Calculated properties

formula & space group & system & theory & remark & result & lab value \\
\hline
monazite-type CePO4 & - & - & PBE0 & - & calculated minimum vertical gap between the valence and conduction bands 5.47 eV & - \\
Ba3ThSe7 & Imm2 & - & GGA-PBEsol & - & atomic volume 30.6 Å^3/atom & - \\
EuTiO3 & Pm-3m & - & revPBE & - & elastic stiffness constant C33 303 GPa; elastic stiffness constant C44 90.8 GPa; elastic stiffness constant C66 90.8 GPa & C44 = 116.3 GPa (cubic perovskite, single crystal, 288 K, resonant ultrasound spectroscopy) \\
orthorhombic CdCs2Ge3Se8 & #19 & on the r2SCAN+rVV10 structure & G0W0 from r²SCAN, plus r²SCAN's shift by spin-orbit coupling & - & calculated minimum vertical gap between the valence and conduction bands 2.88 eV & band gap = 2.49 eV (orthorhombic) \\
V4O7 & P-1 & - & PBE+U & - & longitudinal sound velocity 8.21 km/s; transverse sound velocity 4.33 km/s; Debye temp. 656 K & Debye temperature = 729 K \\
rhombohedral Bi2Se3 & - & - & PBEsol, Reuss's bound, as under hydrostatic pressure & - & bulk modulus 27 GPa & bulk modulus = 32.9 GPa (powder, equation-of-state fit) \\
C15 V2Zr & - & - & revTPSS & - & atomic volume 16.1 Å^3/atom & volume = 17.01 Å³/atom (diffraction) \\
C14 Os2La & - & - & rev-vdW-DF2 & - & formation enthalpy -0.07 eV per atom & - \\
alpha-Cs3Sb2Cl9 & #150 & - & HSEsol & - & formation enthalpy -1.52 eV per atom & - \\
orthorhombic ZrSrO3 & #62 & - & GGA-PBEsol & - & a-axis lattice constant 5.815 Å; unit-cell parameter b 8.162 Å; lattice constant c 5.758 Å & a = 5.817, b = 8.205, c = 5.796 Å (quoted experiment, on the paper's own axes) \\
AlV2C MAX phase & - & - & PET-MAD, Reuss's bound at 300 K, on a structure that the potential relaxed and DFT didn't & - & bulk modulus 160 GPa & bulk modulus = 201 GPa (MAX phase) \\
rock-salt BaSe & Fm-3m & - & HSEsol & - & a-axis lattice constant 6.564 Å & a = 6.6 Å \\
rock-salt YbTe & - & - & r²SCAN+D3 & the same as its TO mode, since it is a metal in this method & ωLO(Γ) 123 cm^-1 & zone-centre LO phonon = 145 cm⁻¹ (IR) \\
monoclinic CdNa2Ge2Se6 & #9 & - & GGA-PBEsol & - & atomic volume 27.2 Å^3/atom & volume = 27.11 Å³/atom (296 K, diffraction) \\
rock-salt YSb & #225 & - & vdW-DF2 & - & bulk modulus 54 GPa & bulk modulus = 66 GPa (NaCl type) \\
Nowotny–Juza ZnLiP & - & - & vdW-DF2 & - & formation enthalpy -0.62 eV per atom & - \\
B2 NiAl & Pm-3m & - & rev-vdW-DF2 & - & atomic volume 11.9 Å^3/atom & volume = 11.96 Å³/atom (diffraction) \\
perovskite CuKF3 & #140 & - & RPBE & - & calculated minimum vertical gap between the valence and conduction bands 0.80 eV & - \\
orthorhombic ZnErCsTe3 & #63 & - & HSE & - & a-axis lattice constant 4.404 Å; unit-cell parameter b 17.211 Å; lattice constant c 11.631 Å & a = 4.36, b = 16.706, c = 11.534 Å (153 K, diffraction, on the paper's own axes) \\
PbTaSe2 & P-6m2 & - & r²SCAN+D4 & - & net magnetic moment μ 0.00 Bohr magnetons per atom & - \\
orthorhombic SiS2 & - & - & r²SCAN+D4 & - & atomic volume 24.6 Å^3/atom & volume = 24.65 Å³/atom (diffraction) \\
monoclinic GaTlSe2 & #15 & - & r²SCAN+rVV10 & - & formation enthalpy -0.67 eV per atom & - \\
Mo2S3 & P21/m & - & BLYP & - & formation enthalpy -0.65 eV per atom & formation enthalpy = -387 kJ/mol (298 K) \\
monoclinic SrHI3O9 & #14 & on the r2SCAN structure & DD-RSH-CAM with spin-orbit coupling & - & calculated band gap 6.02 eV & - \\
cubic HgTe & #216 & - & B3LYP & - & elastic stiffness constant C33 44.7 GPa; elastic stiffness constant C44 20.5 GPa; elastic stiffness constant C66 20.5 GPa & C44 = 20.4 GPa (single crystal, 290 K) \\
beta-MnS & #216 & - & r²SCAN+D3 & in its own antiferromagnetic order & net magnetic moment μ 0.00 Bohr magnetons per atom & - \\
EuCdGeSe4 & Ama2 & - & vdW-DF2 & - & calculated band gap 0.00 eV & band gap = 2.25 eV \\
TbB2 & P6/mmm & - & r²SCAN0 & - & a-axis lattice constant 3.298 Å; lattice constant c 3.887 Å & a = 3.29, c = 3.878 Å (AlB2 type) \\
alpha-BeCl2 & #72 & - & HSE & - & formation enthalpy -1.56 eV per atom & formation enthalpy = -494 kJ/mol (SiS2 type) \\
AgGaTe2 & I-42d & - & PBE+D3 & - & calculated band gap 0.33 eV & band gap = 1.15 eV \\
tetragonal In2ZnTe4 & #82 & - & vdW-DF3-opt2 & - & formation enthalpy -0.33 eV per atom & - \\
monoclinic Tl2Te & #15 & - & revPBE & it relaxed far from the starting structure & atomic volume 39.7 Å^3/atom & volume = 32.68 Å³/atom (293 K, diffraction) \\